We ran RPBE+D3 on a sheet of BiSbS3 in Pnma (2 layers) and found that its ionization energy is 5.3 eV.

When the (010) surface of Ca2Ge in Pnma (9.6 Å film) is calculated with r²SCAN, the ionization energy is 2.9 eV.

We ran RPBE on the (10-10) surface of Mg3Cd3S3Te2Se in P31m (19.5 Å film) and found that its ionization energy is 5.7 eV.

When a 2D form of rhombohedral GeSe in No. 160 (2 layers) is calculated with rev-vdW-DF2 (remark: doubtful), the ionization energy is 5.7 eV. When GeSe (orthorhombic (GeS-type, Pnma)) is measured, the ionisation energy is 5.47 eV (photoemission).

We ran r²SCAN on the SiC3 (11-20) surface in No. 160 (8.5 Å film) and found that its ionization energy is 5.0 eV.

We ran r2SCAN+D3(BJ) on a 2D form of MgH4ZnO4 in No. 10 (1 layer) and found that its ionization energy is 4.1 eV.

When the Al2CTe (11-20) surface in No. 160 (12.7 Å film) is calculated with HSEsol, the ionization energy is 4.9 eV.

When the GaIn5As6 (010) surface in No. 8 (19.5 Å film) is calculated with r²SCAN, the ionization energy is 5.0 eV.

When a 2D form of Sb6SSe4Te4 in No. 8 (2 layers) is calculated with LDA (remark: doubtful), the ionization energy is 5.5 eV.

When the (110) surface of stishovite (SiO2) in P42/mnm (11.8 Å film) is calculated with LDA, the ionization energy is 8.2 eV. In the lab, SiO2 (amorphous) shows an ionisation energy of 9.4 eV.

When the (010) surface of MgCd3S2Se2 in Cm (6.3 Å film) is calculated with PBEsol+D3, the ionization energy is 5.9 eV.

When the double perovskite NbYBa2O6 (110) surface (8.9 Å film) is calculated with r²SCAN, the ionization energy is 5.5 eV.

When the BiNaS2 (11-20) surface in No. 166 (6.0 Å film) is calculated with GGA-PBEsol, the ionization energy is 4.5 eV.

We ran HSE06@PBE on a (0001)-oriented film of Si3N4 (about 7 Å thick, with As for the outermost N) and found that its ionization energy is 5.9 eV.

We ran HSE06@PBE on a sheet of HfZrS4 in P21/m (1 layer) and found that its ionization energy is 6.9 eV.

When a 2D form of ordered GeS0.5Se0.5 in No. 11 (2 layers) is calculated with rev-vdW-DF2, the ionization energy is 4.8 eV. In experiments on GeS0.5Se0.5 (alloy, Pnma), the ionisation energy is 5.6 eV (XPS).

When the (110) surface of AlN in F-43m (6.2 Å film) is calculated with HSE06@PBE, the ionization energy is 6.6 eV. As measured, AlN (P63mc) has an ionisation energy of 9.5 eV (air-exposed epitaxial film, unchanged after sputter and anneal, synchrotron ARUPS).

We ran r²SCAN on the AlGa2Sb3 (010) surface in No. 44 (19.5 Å film) and found that its ionization energy is 4.8 eV.

When the Ge3SSeTe (010) surface in No. 8 (10.0 Å film) is calculated with MS2, the ionization energy is 5.1 eV.

When the rock-salt CsCl (110) surface (7.3 Å film) is calculated with HSE06, the ionization energy is 6.3 eV. In the lab, CsCl (Pm-3m) shows an ionisation energy of 7.71 eV (photoelectric threshold).

When the Cd2MgSeTe2 (11-20) surface in No. 156 (8.9 Å film) is calculated with GGA-PBEsol, the ionization energy is 5.5 eV.

We ran GGA-PBE on the rock-salt AgCl (001) surface in No. 225 (11.2 Å film) and found that its ionization energy is 5.6 eV. When AgCl (Fm-3m) is measured, the ionisation energy is 7.55 eV (UPS).

When the (001) surface of alpha-CsReO4 in I41/amd (14.7 Å film) is calculated with GGA-PBEsol, the ionization energy is 7.4 eV.

When the Cd2AsBr (11-20) surface in No. 156 (4.2 Å film) is calculated with GGA-PBEsol, the ionization energy is 5.3 eV.